DFT results

crystal & symmetry & case & functional & cell volume per atom [Å^3/atom] & expt. \\
\hline
Ga3AlSb4 & Amm2 & +1.2% uniaxial strain along [001] & PBEsol & 28.8 & - \\
CaInVF6 & P312 & -0.75% uniaxial strain along [0001] & HSE06 & 18.3 & - \\
ordered AlAs0.5Sb0.5 & P3m1 & - & TM & 25.7 & - \\
Ta3Rh5 & Cmmm & +0.8% biaxial strain in the (001) plane & r2SCAN & 15.3 & - \\
AlN & Fm-3m & - & PET-OMat-S (machine-learned potential) & 8.4 & AlN (P63mc): volume 10.43 Å³/atom (diffraction) \\
Pb7SnSe8 & P4/mmm & - & PET-OMat-S (machine-learned potential) & 29.8 & - \\
1T-tantalum diselenide & P-3m1 & +1.6% uniaxial strain along [11-20] & BEEF-vdW & 24.0 & unstrained TaSe2 (P63/mmc): volume 21.58 Å³/atom (diffraction) \\
Rb2LiZrOF5 & I4mm & - & SevenNet-l3i5 (machine-learned potential) & 16.3 & - \\
Fe2IrZn & P4/mmm & - & BEEF-vdW & 13.3 & - \\
TiTaWPt & F-43m & - & EAM (force field) & 17.1 & - \\
HfAg5 & P-62m & - & r2SCAN+SOC & 17.7 & - \\
Ag2ZnSiO4 & Pc & +1% uniaxial strain along [001] & SG4 & 12.8 & unstrained Ag2ZnSiO4 (Pc): volume 12.98 Å³/atom (diffraction) \\
InGa5Bi6 & P3m1 & at 8 GPa & PBEsol & 28.4 & - \\
AlB4N5 & R3m & at 20 GPa & r2SCAN-L & 6.4 & - \\
NbMoCu2Al4 & P-4m2 & - & PET-OMat-S (machine-learned potential) & 14.8 & - \\
Cd2ZnSe3 & Cc & - & r2SCAN+rVV10 & 26.2 & - \\